Calculated properties

crystal  symmetry  system  functional  atomic volume [Å³ per atom]  measured
Ni-In compound NiIn4  Ccce  under biaxial strain of -1% in the (001) plane  SevenNet-l3i5 (machine-learned potential)  23  -
antiperovskite CCo3Mg  -  -  LDA  10  -
w-BN  -  -  MS2  6  BN (F-43m): volume 5.91 Å³/atom (diffraction)
hafnium tin oxide HfSn3O8  Pmmm  -  PBEsol  12  -
B4GaN5  R3m  -  PET-OMat-S (machine-learned potential)  7  -
Ga3AlP4  Cm  +2% biaxial strain in the (010) plane  GFN1-xTB (tight binding)  23  -
O2Si  Pccn  -  optB88-vdW  14  O2Si (P3121): volume 12.56 Å³/atom (diffraction)
ordered Sn0.5Si0.5C  P3m1  -1.5% [1-100] uniaxial strain  PET-MAD-S 1.6 (machine-learned potential)  13  -